Computed values

## Zr2NbCo2 intermetallic in Immm, biaxial ε_∥ = +2.4%, (001) plane
r²SCAN results
a: 3.896 Å
lattice constant b: 5.471 Å
c-axis lattice parameter: 8.100 Å
theoretical density: 7.563 g cm⁻³
average nearest-neighbor distance: 2.593 Å
minimum distance from Co to its nearest neighbors: 2.431 Å

## calcium lithium arsenide CaLiAs in I4/mmm
GGA-PBEsol results
a: 4.099 Å
c-axis lattice parameter: 15.16 Å
theoretical density: 3.181 g cm⁻³
average nearest-neighbor distance: 2.846 Å

## Al2PAs in P-4m2, at 8 GPa
r²SCAN results
a: 3.836 Å
c-axis lattice parameter: 5.422 Å
theoretical density: 3.326 g cm⁻³
average nearest-neighbor distance: 2.336 Å
minimum distance from P to its nearest neighbors: 2.322 Å
first-shell P bond distance (max.): 2.322 Å

## Al4InAs2Sb3 in Cm, -1% uniaxial strain parallel to [010]
HSE results
a: 14.13 Å
lattice constant b: 4.231 Å
c-axis lattice parameter: 10.50 Å
theoretical density: 4.472 g cm⁻³
average nearest-neighbor distance: 2.564 Å
minimum distance from In to its nearest neighbors: 2.764 Å

## lanthanum bismuth oxide La3BiO3 in C2/m
r²SCAN results
a: 13.94 Å
lattice constant b: 4.165 Å
c-axis lattice parameter: 12.41 Å
theoretical density: 7.088 g cm⁻³
average nearest-neighbor distance: 2.507 Å
conventional-cell β: 118.8 °

## GaAlN2 in R-3m, at 6 GPa
r²SCAN results
a: 2.900 Å
c-axis lattice parameter: 14.22 Å
theoretical density: 5.999 g cm⁻³
average nearest-neighbor distance: 2.037 Å
minimum distance from N to its nearest neighbors: 2.022 Å
first-shell N bond distance (max.): 2.081 Å

## ε1-Cu3Ge in Pmmn, -1% uniaxial strain along [001]
r²SCAN results
a: 4.189 Å
lattice constant b: 5.268 Å
c-axis lattice parameter: 4.476 Å
theoretical density: 8.852 g cm⁻³
average nearest-neighbor distance: 2.563 Å
minimum distance from Cu to its nearest neighbors: 2.554 Å
experiment: Cu3Ge (Pmmn): a = 4.2 Å (on the paper's own axes)

## SnZnAg2S2Te2 in Fmm2
r²SCAN results
a: 8.097 Å
lattice constant b: 8.618 Å
c-axis lattice parameter: 12.50 Å
theoretical density: 5.475 g cm⁻³
average nearest-neighbor distance: 2.505 Å

## Ti4CuZn intermetallic in P4/mmm
r²SCAN results
a: 2.952 Å
c-axis lattice parameter: 10.77 Å
theoretical density: 5.671 g cm⁻³
average nearest-neighbor distance: 2.722 Å

## magnesium nickel antimonide MgNi4Sb in F-43m
r²SCAN results
a: 6.807 Å
theoretical density: 8.018 g cm⁻³
average nearest-neighbor distance: 2.543 Å

## lithium tantalum ruthenium silicide LiTaRuSi in F-43m
r²SCAN results
a: 6.014 Å
theoretical density: 9.680 g cm⁻³
average nearest-neighbor distance: 2.604 Å

## VTi2SiC4 in P3m1, -0.5% uniaxial strain along [11-20]
r²SCAN results
a: 3.212 Å
c-axis lattice parameter: 10.70 Å
theoretical density: 3.882 g cm⁻³
average nearest-neighbor distance: 1.946 Å
minimum distance from Si to its nearest neighbors: 1.878 Å
first-shell Si bond distance (max.): 1.946 Å

## NiLaGe2Si in I4mm
r²SCAN results
a: 4.360 Å
c-axis lattice parameter: 9.545 Å
theoretical density: 6.790 g cm⁻³
average nearest-neighbor distance: 2.508 Å

## magnesium chromium chloride MgCrCl6 in R-3
GGA-PBEsol results
a: 5.975 Å
c-axis lattice parameter: 16.09 Å
theoretical density: 2.894 g cm⁻³
average nearest-neighbor distance: 2.306 Å

## rocksalt tin monoarsenide
GGA-PBEsol results
a: 5.716 Å
theoretical density: 6.888 g cm⁻³
average nearest-neighbor distance: 2.858 Å
minimum distance from As to its nearest neighbors: 2.858 Å
first-shell As bond distance (max.): 2.858 Å
experiment: a = 5.68 Å (rock-salt)

## Sc2GeTe in R3m
r²SCAN results
a: 4.006 Å
c-axis lattice parameter: 20.41 Å
theoretical density: 5.097 g cm⁻³
average nearest-neighbor distance: 2.794 Å

## rubidium bisulfide in Cmcm, P = 3 GPa, initial space group Cmcm
r²SCAN results
a: 4.966 Å
lattice constant b: 6.139 Å
c-axis lattice parameter: 8.488 Å
theoretical density: 3.043 g cm⁻³
average nearest-neighbor distance: 1.934 Å
minimum Rb–neighbor distance d_min: 3.114 Å

## Al4NPAs2 in Amm2
r²SCAN results
a: 3.747 Å
lattice constant b: 7.518 Å
c-axis lattice parameter: 10.56 Å
theoretical density: 3.379 g cm⁻³
average nearest-neighbor distance: 2.172 Å
average Al nearest-neighbor distance: 2.101 Å

## Au2N2C2SO in Pm
HSE06+D3 results
a: 3.622 Å
lattice constant b: 6.458 Å
theoretical density: 5.346 g cm⁻³
average nearest-neighbor distance: 1.446 Å
conventional-cell β: 95.99 °
minimum distance from S to its nearest neighbors: 1.555 Å

## B19 MoIr in Pmma, -1% uniaxial strain along [001]
r²SCAN results
a: 4.441 Å
lattice constant b: 2.763 Å
c-axis lattice parameter: 4.775 Å
theoretical density: 16.34 g cm⁻³
average nearest-neighbor distance: 2.716 Å
minimum distance from Ir to its nearest neighbors: 2.716 Å
experiment: MoIr (Pmma): a = 4.429, b = 2.752, c = 4.804 Å (polycrystal, X-ray powder diffraction, on the paper's own axes)

## Ag2MgSiSe4 in I-42m
HSE results
a: 5.781 Å
c-axis lattice parameter: 12.15 Å
theoretical density: 4.777 g cm⁻³
average nearest-neighbor distance: 2.421 Å
minimum distance from Se to its nearest neighbors: 2.288 Å
first-shell Se bond distance (max.): 2.656 Å

## strontium iridium germanide SrIrGe2 in R-3m, biaxial ε_∥ = +2.25%, (0001) plane
GGA-PBEsol results
a: 4.266 Å
c-axis lattice parameter: 16.10 Å
theoretical density: 8.348 g cm⁻³
average nearest-neighbor distance: 2.713 Å
minimum distance from Sr to its nearest neighbors: 3.136 Å
first-shell Sr bond distance (max.): 3.136 Å

## ScAlN2 in C2/m, -1% uniaxial strain along [100]
r²SCAN results
a: 9.964 Å
lattice constant b: 3.034 Å
c-axis lattice parameter: 5.304 Å
theoretical density: 4.196 g cm⁻³
average nearest-neighbor distance: 2.092 Å
minimum distance from Sc to its nearest neighbors: 2.136 Å

## Zn2STe in P3m1, +3% uniaxial strain parallel to [11-20]
HSE results
a: 4.096 Å
c-axis lattice parameter: 13.31 Å
theoretical density: 4.888 g cm⁻³
average nearest-neighbor distance: 2.449 Å
minimum distance from Te to its nearest neighbors: 2.589 Å
first-shell Te bond distance (max.): 2.656 Å